Comparing methods with experiment: thermal expansion at 300 K

CrO(OH) (Pmn21). Calculations give 5.8 10⁻⁶/K with a learned potential, quasi-harmonic to first order, on a structure that the potential relaxed and DFT didn't. Experiment gives 11 10⁻⁶/K (300 to 700 K, synchrotron X-ray diffraction).

MgSO4 (Cmcm). Calculations give 12.87 10⁻⁶/K with DFT-PBEsol, 10.97 10⁻⁶/K with DFT (LDA) and 11.98 10⁻⁶/K with DFT-r2SCAN. Experiment gives 12.5 10⁻⁶/K (300 K, neutron powder diffraction).

scheelite-type BaMoO4 (I41/a). Calculations give 14.07 10⁻⁶/K with PET-OMAD-S (machine-learned potential), 14.1 10⁻⁶/K with first-order quasi-harmonic phonons in HSE06 (with r2SCAN's k-mesh correction) and 12.44 10⁻⁶/K with DFT-PBEsol. Experiment gives 8.53 10⁻⁶/K (powder, 298 to 1273 K, high-temperature X-ray diffraction).

SrHfO3 (Pnma). Calculations give 7.4 10⁻⁶/K with a learned potential, quasi-harmonic to first order, on a structure that the potential relaxed and DFT didn't. Measurements give 11.3 10⁻⁶/K (perovskite, polycrystal, 300 to 1200 K).